DFT results

formula, space group, case, functional, remark, volume [Å³/atom], experiment
TaW3, Pm-3m, -, GGA-PBEsol, -, 16.5, -
hexagonal close-packed zirconium, -, -, PET-OMat-S (machine-learned potential), -, 23.4, volume 23.28 Å³/atom (diffraction)
hexagonal trisodium antimonide, -, (0001)-plane biaxial strain: -1%, PET-OMat-S (machine-learned potential), -, 29.4, unstrained Na3Sb (P63/mmc): volume 29.48 Å³/atom (diffraction)
Zr2VCN2, P-3m1, -, r²SCAN, doubtful, 11.2, -
ZrMoN2, P-6m2, -, MACE-MPA-0 (machine-learned potential), doubtful: it relaxed to a cell whose proportions differ from the given one's by over 8%, 11.2, -
CaF2 (calcium difluoride), Fm-3m, (001)-plane biaxial strain: -3%, PBE+D3(BJ), -, 13.1, "unstrained CaF2 (Fm-3m): volume 13.50 Å³/atom (100 K, diffraction)"
BN, F-43m, at 8 GPa, GGA-PBEsol, -, 5.8, BN (F-43m) at ambient pressure: volume 5.91 Å³/atom (diffraction)
A15 Mo3Os, Pm-3n, -, GGA-PBEsol, -, 15.1, volume 15.34 Å³/atom (diffraction)
AlB2-type magnesium diboride, -, -1.6% strain applied along the [0001] axis, r²SCAN, -, 9.4, unstrained MgB2 (P6/mmm): volume 9.68 Å³/atom (diffraction)
TlBiSe2, R-3m, -, GGA-PBEsol, -, 28.8, -
ordered Zr0.5Hf0.5C, P-6m2, -, AM05, -, 14.8, -
AuCuIn, F-43m, -, PET-OMat-S (machine-learned potential), -, 20.8, -
cubic perovskite CsHgF3, -, -, r²SCAN, -, 19.4, volume 19.09 Å³/atom (diffraction)
HfNiSi, F-43m, at 2 GPa, r²SCAN, -, 15.7, -
Ag (metallic silver), Fm-3m, (001)-plane biaxial strain: -1.5%, GGA-PBEsol, -, 16.5, "unstrained Ag (Fm-3m): volume 17.05 Å³/atom (293 K, diffraction)"
ordered AlP0.5As0.5, P3m1, (11-20)-plane biaxial strain: -2.4%, GGA-PBEsol, -, 21.0, -